DFT results

We ran DFT (PBEsol) on Nb6NiGa in Pm-3 and found that its optical reflectivity at a wavelength of 589 nm is 65.95 %, its index of refraction n for 589 nm light is 3.099, its extinction coefficient at 589 nm is 4.428, its index of refraction n for 193 nm light is 1.452 and its extinction coefficient at 193 nm is 2.803.

When monoclinic Hg₃Zn₃Se₄Te₂ in #8 is calculated with hybrid DFT (HSE06), the average volume per atom is 28.2 A^3/atom.

We ran DFT (r2SCAN) on tetragonal YPt₅As in #123 and found that its elastic stiffness coefficient c33 is 284.9 GPa, its elastic stiffness coefficient c44 is 53.40 GPa, its VRH Poisson's ratio is 0.357, its vL (polycrystal) is 4.143 km/s, its shear sound speed (polycrystalline) is 1.953 km/s and its Debye characteristic temperature from elastic data is 254.2 K.

We ran vdW-DF2 on cubic BePb₃S₄ in #215 and found that its average volume per atom is 31.0 A^3/atom.

When cubic BaIn in #221 is calculated with hybrid DFT (HSE06), the theoretical VBM–CBM gap is 0.00 eV.

When trigonal Ca₃SeTe₂ in #164 is calculated with AM05, the hole effective mass mh* harmonically averaged over directions is 0.339 m_0, the Hill shear modulus is 27.27 GPa, the E_Hill is 67.25 GPa, the elastic stiffness coefficient c11 is 75.80 GPa and the elastic stiffness coefficient c12 is 21.94 GPa.

We ran GW (G0W0@PBEsol) on Co4P4Se3S in R3 and found that its theoretical VBM–CBM gap is 1.61 eV.

When tetragonal NiZnC₄N₄ in #132 is calculated with rSCAN, the theoretical minimum vertical band gap is 3.498 eV.

We ran hybrid DFT (HSE06) on trigonal Zn₃SSe₂ in #156 (remark: doubtful: it includes the strain energy of another functional's geometry) and found that its heat of formation is -0.88 eV/atom.

We ran DFT (PBEsol) on cubic Sr₂FeWO₆ in #225 (moments aligned ferromagnetically) (remark: doubtful) and found that its N(E) within ~0.4 eV of EF is 0.415 states/eV per atom, its electron spin polarization in an energy window around EF is -20.40 % and its largest atomic spin magnetic moment is 1.634 Bohr magnetons. Experiment gives Sr2FeWO6 (P21/c) an ordered moment of 3.86 μB (for Fe, 10 K, neutron powder diffraction).

We ran rMS-RPBEl on tetragonal YWO₄ in #88 (at p = 3 GPa) and found that its theoretical VBM–CBM gap is 0.00 eV.

When weberite-type Ag₂Te₂O₇ (+0.75% isotropic strain within the (001) plane) is calculated with DFT (PBEsol), the strain-induced change in total energy is 0.818 meV per atom and the average of the two in-plane principal stresses (tension taken as positive) is 1.544 GPa.

When monoclinic VSnSe₃Te in #12 (in the VPtSe₃Te lattice) is calculated with rev-vdW-DF2, the N(E) within ~0.4 eV of EF is 0.632 states/eV per atom, the electron spin polarization in an energy window around EF is 25.90 % and the largest atomic spin magnetic moment is 0.804 Bohr magnetons.

When cinnabar CdTe in #152 (applied [112̄0]–[0001] shear of +3.6%) is calculated with DFT-LDA (remark: doubtful: the gap is so narrow that the bands may be crossed or inverted), the theoretical VBM–CBM gap is 0.10 eV. Experimentally, unstrained CdTe (phase not stated) has a band gap of 1.5 eV (unstressed).

We ran DFT (r2SCAN) on rhombohedral Li₂CsAsI₆ in #148 and found that its elastic stiffness coefficient c13 is 4.32 GPa, its elastic stiffness coefficient c33 is 14.37 GPa, its elastic stiffness coefficient c44 is 3.31 GPa, its VRH Poisson's ratio is 0.270, its vL (polycrystal) is 2.165 km/s and its shear sound speed (polycrystalline) is 1.216 km/s.

When triclinic Zn₂Si₂AsP₂Sb in #1 is calculated with DFT (PBEsol), the average volume per atom is 21.3 A^3/atom.

When orthorhombic GeTe (at p = 2 GPa) is calculated with LAK, the optical reflectivity at a wavelength of 589 nm is 78.18 %, the extinction coefficient at 589 nm is 6.356, the index of refraction n for 193 nm light is 1.700 and the extinction coefficient at 193 nm is 1.280. In experiments on GeTe (R3m) at ambient pressure, the refractive index is 6 (polycrystal, 298 K, zero-frequency limit, electronic part only).

We ran WC on monoclinic Co₂Cu₃NiAl₆ in #6 (+3% strain applied along the [001] axis) and found that its theoretical VBM–CBM gap is 0.00 eV.

When monoclinic CaBiSe₂Br in #12 (+1.5% isotropic strain within the (001) plane) is calculated with DFT (PBEsol), the average volume per atom is 30.0 A^3/atom.

We ran hybrid DFT (HSE06) on tetragonal Ba₂PrRuO₆ in #123 (+3% strain applied along the [100] axis) (remark: doubtful) and found that its net spin moment is 0.30 μB per atom.

When cubic CrNi₂Al in #225 is calculated with DFT (PBEsol), the net spin moment is 0.77 μB per atom.

We ran DFT (r2SCAN) on Na2GaH5 in P4/mmm and found that its average volume per atom is 12.1 A^3/atom.

We ran PET-OMAD-S (machine-learned potential) on monoclinic Zn₄Sn₃SiAs₈ in #5 and found that its bulk modulus B is 59 GPa.

When TiNbRh2Cu in Ama2 (on the lattice of TiNbCo2Cu) is calculated with HISS, the theoretical VBM–CBM gap is 0.00 eV.